Within r2SCAN+U, the lead vanadium technetium oxide Pb2VTcO6 in No. 9 is found to have a largest site-resolved magnetic moment of 1.51 Bohr magnetons, a saturation magnetisation μ_0M_s of 0.26 T, a magnitude of the spin polarization at the Fermi level of 44 % and an E(lowest non-FM order) − E(FM) of 2 meV per magnetic atom.
Within DFT (r2SCAN), the rubidium sodium thallium oxide Rb4NaTlO4 in No. 18 is found to have a formation energy from the elements of -1.23 eV per atom.
Within DFT (r2SCAN), the nickel antimonide Ni3Sb in No. 139 (no spin) is found to have a mass per unit volume of 9.85 g/cm³, an atomisation energy per atom of 4.21 eV per atom and an electronic density of states at the Fermi level N(EF) of 0.779 per eV per atom.
Within r2SCANh, KCuO2 in Cmcm is found to have a cell volume per atom of 17.1 Å³/atom. Experimentally, it has a volume of 17.39 Å³/atom (diffraction).
the potassium palladium phosphide KPd2P2 in No. 139 was studied in DFT (r2SCAN), where its cell volume per atom equals 17.5 Å³/atom.
Within DFT (r2SCAN), the iron vanadium selenide FeV2Se4 in No. 12 is found to have a net magnetic moment μ of 0.00 μB per atom.
Within hybrid DFT (HSE06), the silver bismuth selenide Ag5BiSe4 in No. 13 is found to have a theoretical smallest valence-to-conduction band separation at the same k-point of 1.18 eV.
europium(II) fluoride bromide (EuBrF) in No. 129 (U: 5, valence: 2) was studied in r2SCAN+U, with Eu²⁺ and U = 5 eV, where its electronic band gap from Hubbard-corrected r2SCAN with 4f states included equals 3.71 eV.
Within DFT (r2SCAN), the bismuth iron osmium oxide Bi2FeOs3O14 in No. 12 is found to have a largest site-resolved magnetic moment of 3.62 Bohr magnetons, a saturation magnetisation μ_0M_s of 0.09 T, a magnitude of the spin polarization at the Fermi level of 31 % and an E(lowest non-FM order) − E(FM) of 22 meV per magnetic atom.
Within DFT (r2SCAN), the Hf-Re-Al compound Hf9Re4Al in No. 194 is found to have a formation energy from the elements of -0.30 eV per atom.
Within r2SCAN+rVV10, RbMn4AsSe3 in Cmcm is found to have a cell volume per atom of 27.4 Å³/atom.
dipotassium tritelluride (K2Te3) in No. 62 was studied in r2SCAN+rVV10, where its mass per unit volume equals 4.16 g/cm³, its decomposition energy (negative if stable) equals -29 meV per atom and its atomisation energy per atom equals 2.73 eV per atom.